Crystal & Symmetry & System & Functional & Remark & Result & experiment \\
\hline
Sr$_{2}$Hf$_{3}$S$_{8}$ & C2/m & - & MACE-MPA-0 (machine-learned potential) & - & V/N 25.8 Å^3/atom & - \\
Cs$_{2}$Li$_{4}$PSb & Pmm2 & - & DFT-r2SCAN & without LO-TO splitting & highest-frequency Γ mode without LO–TO splitting 455 1/cm & - \\
WTi$_{2}$ZrC$_{4}$ & R3m & - & DFT-PBEsol & - & bulk modulus B 286 GPa & - \\
NiCu$_{5}$ & P2/m & - & DFT-r2SCAN & - & ΔH$_{f}$ 0.01 eV atom⁻¹ & - \\
HfNb$_{2}$TaC$_{4}$ & Pmm2 & - & DFT-HSE06 & - & DOS within ~0.2 eV of E$_{F}$ 0.261 states/eV per atom & - \\
WCl$_{6}$ & R$\bar{3}$ & P = 4 GPa & r2SCAN+D3(BJ) & - & minimum optical phonon frequency ω$_{min}$ at the Γ point (imaginary modes negative) 106.7 1/cm & - \\
HfCoNiSi$_{3}$ & R3m & P = 6 GPa & r2SCAN-L & - & V/N 14.0 Å^3/atom & - \\
TiNbMoRu & F$\bar{4}$3m & - & BEEF-vdW & - & ΔH$_{f}$ -0.35 eV atom⁻¹ & - \\
Mg6S5Se & C2/m & - & PET-OMAD-S (machine-learned potential) & - & ΔH$_{f}$ -1.45 eV atom⁻¹ & - \\
Co$_{9}$CuPd$_{2}$ & Immm & - & DFT-HSE06 & doubtful: the cell isn't fully relaxed & net magnetic moment μ 1.57 Bohr magnetons per atom & - \\
purple plague (AuAl$_{2}$) & Fm$\bar{3}$m & (111) in-plane biaxial strain of -1.5%, no out-of-plane cell relaxation & HSEsol+SOC & - & minimum optical phonon frequency ω$_{min}$ at the Γ point (imaginary modes negative) 251.3 1/cm & - \\
YTi$_{2}$Mn$_{3}$ & P4/mmm & - & PBEsol+SOC & doubtful & net magnetic moment μ 0.98 Bohr magnetons per atom & - \\
Ti$_{2}$Nb$_{3}$ & R$\bar{3}$m & - & DFT-r2SCAN & - & calculated E$_{g}$ 0.00 eV & - \\
Y$_{2}$CoPtB & P4/mmm & - & PBEsol+DMFT & - & calculated E$_{g}$ 0.00 eV & - \\
LaAg$_{2}$GaS$_{4}$ & I$\bar{4}$ & - & r2SCAN+D3(BJ)-ATM & - & calculated E$_{g}$^dir 2.144 eV & - \\
ScAlN2 & P3m1 & at 7.5 GPa & DFT (LDA) & - & calculated E$_{g}$ 3.14 eV & - \\
Mg$_{2}$Cd$_{4}$S$_{5}$Se & Pmm2 & - & DFT-HSE06 & - & calculated E$_{g}$^dir 1.514 eV & - \\
PbF$_{3}$ & Fm$\bar{3}$m & in the unit cell of SnF$_{3}$ & DFT-r2SCAN & without LO-TO splitting & highest-frequency Γ mode without LO–TO splitting 549 1/cm & - \\
Sc3InN4 & Pmmm & -2.4% biaxial strain in the (010) plane & DFT-PBEsol & without LO-TO splitting & highest-frequency Γ mode without LO–TO splitting 650 1/cm & - \\
WC-type MoP & - & - & optB88-vdW & - & V/N 14.8 Å^3/atom & volume 14.35 Å³/atom (diffraction) \\
Ag$_{3}$TaS$_{2}$Te$_{2}$ & C2 & - & PET-OMat-S (machine-learned potential) & - & ΔH$_{f}$ -0.28 eV atom⁻¹ & - \\
Mo$_{3}$Rh & Immm & - & r2SCAN+SOC & - & ΔH$_{f}$ 0.10 eV atom⁻¹ & - \\
SnNI & P4/nmm & - & r2SCAN+D3(BJ) & without LO-TO splitting & highest-frequency Γ mode without LO–TO splitting 646 1/cm & - \\
rhombohedral RbK₄AuSb₂ & R3̄m, rhombohedral & - & MACE-MPA-0+D3(BJ) (machine-learned potential) & - & V/N 35.6 Å^3/atom & - \\
Sr$_{2}$H$_{2}$BrI & P4mm & - & r2SCAN+D3(BJ) & - & V/N 23.6 Å^3/atom & - \\
CsNaS & R$\bar{3}$m & - & PET-OMAD-S (machine-learned potential) & - & elastic stiffness constant C$_{44}$ 11.12 GPa; Poisson's ratio (Voigt–Reuss–Hill average) 0.274; longitudinal sound speed in the polycrystalline material 2.642 km/s; S-wave velocity of the polycrystalline material 1.475 km/s; θ$_{D}$^el 152.0 K & - \\
Cd$_{3}$Zn$_{2}$Se$_{2}$Te$_{3}$ & R3m & -0.75% isotropic strain within the (0001) plane & DFT-HSE06 & - & minimum optical phonon frequency ω$_{min}$ at the Γ point (imaginary modes negative) 24.96 1/cm & - \\
AlB$_{4}$N$_{5}$ & I$\bar{4}$ & P = 8 GPa & DFT-PBEsol & without LO-TO splitting & highest-frequency Γ mode without LO–TO splitting 1057 1/cm & - \\
Zn$_{2}$Hf$_{2}$S$_{5}$O & P1 & - & MACE-MPA-0 (machine-learned potential) & - & Hill shear modulus 29.47 GPa; Hill-averaged Young's modulus 74.98 GPa; maximum phonon frequency at Γ (simulation cell) 631.9 1/cm; Poisson's ratio (Voigt–Reuss–Hill average) 0.272; longitudinal sound speed in the polycrystalline material 4.101 km/s; S-wave velocity of the polycrystalline material 2.294 km/s & - \\
BaSi$_{6}$N$_{8}$O & Imm2 & P = 3 GPa & r2SCAN+SOC & - & V/N 11.7 Å^3/atom & - \\
Cs$_{2}$RbWO$_{3}$F$_{3}$ & R3 & - & DFT-r2SCAN & - & m$_{e}$* 3.30 m0 & - \\
CsH$_{2}$I & Pmmn & - & DSH & - & calculated E$_{g}$ 7.32 eV & - \\